DFT (PBEsol) run on cobalt metal [Pm-3n, cubic] finished: average volume per atom = 11 Å^3/atom [expt.: Co (Fm-3m): volume = 11.13 Å³/atom (diffraction)]
DFT (PBEsol) run on Mg2TaN3 [C2/m, monoclinic] finished: bulk elastic modulus = 194 GPa
MACE-MPA-0 (machine-learned potential) run on ordered Ba0.5Sr0.5Sc2O4 [P-31m, trigonal] finished: heat of formation = -3.4 eV atom⁻¹
DFT (PBEsol) run on MnIr2 [C2/m, monoclinic] (remark: not the ground state; doubtful) finished: bulk elastic modulus = 365 GPa
DFT (LDA) run on Sr5Ag [P4/mmm] finished: average volume per atom = 39 Å^3/atom
DFT (r2SCAN) run on Hf5Zn4Al [P4/mmm, tetragonal] finished: electronic density of states near the Fermi level (within about 0.2 eV) = 0.390 states/eV per atom, G_Hill = 41.19 GPa, VRH Young's modulus = 111.2 GPa, elastic constant C11 = 148.2 GPa, elastic constant C12 = 108.2 GPa, elastic constant C13 = 117.0 GPa
DFT (PBEsol) run on Pd5PtSn8 [P2/m, monoclinic] finished: average volume per atom = 21 Å^3/atom
DFT (PBEsol) run on Pd2Cu3In2 [C2/m, monoclinic], fixed Pd2Au3In2 cell finished: theoretical E_gap = 0.0 eV